crystal & symmetry & system & observed & functional & remark & result \\
\hline
orthorhombic Hg2KF5 & Immm & - & - & MS-PBEl & - & volume per atom 16.5 Å3/atom \\
rhombohedral Pb3La4 & R-3 & - & Pb3La4 (I-43d): volume = 33.81 Å³/atom (diffraction) & r2SCAN & doubtful & volume per atom 35.7 Å3/atom \\
Fe3Pt2 & P63/mmc & - & - & PBEsol & - & heat of formation 0.43 eV per atom \\
NbW4Mo2 & Cm & - & - & PBEsol & - & volume per atom 15.8 Å3/atom \\
orthorhombic Al4NiCo5WTi & Pmmm & - & - & MACE-MPA-0 (machine-learned potential) & without LO-TO splitting & maximum zone-center phonon frequency (no LO-TO splitting) 342 cm-1 \\
ZrVCu2Ga4 & P4mm & - & - & HSE06 & - & DOS within ~0.2 eV of E_F 0.389 states/eV per atom \\
cubic InAg7 & Fm-3m & - & - & HSE06 & - & volume per atom 18.2 Å3/atom \\
hexagonal close-packed Ru & - & +1.5% uniaxial strain along [11-20], other dimensions held & - & GFN1-xTB (tight binding) & - & energy relative to the unstrained structure 4.265 meV atom⁻¹; uniaxial stress σ (positive in tension) 5.597 GPa \\
NbNi2 & Fd-3m & -0.8% biaxial strain in the (001) plane & - & PBEsol & - & volume per atom 12.4 Å3/atom \\
Li2Al2Se3Te & Pm & - & - & rev-vdW-DF2 & - & crystallographic density D_x 3.959 g/cc; mean nearest-neighbour (NN) spacing 2.451 angstrom; unit cell dimension a 7.027 angstrom; cell length b 3.835 angstrom; lattice parameter c 7.092 angstrom; interaxial angle β in the conventional cell 108.4 degrees \\
fcc Cu & - & - & volume = 11.81 Å³/atom (diffraction) & PBEsol & - & volume per atom 11.4 Å3/atom \\
triclinic C10H6F2AuI4N2 & P-1 & - & - & MS-PBEl & doubtful: it includes the strain energy of another functional's geometry & heat of formation 0.00 eV per atom \\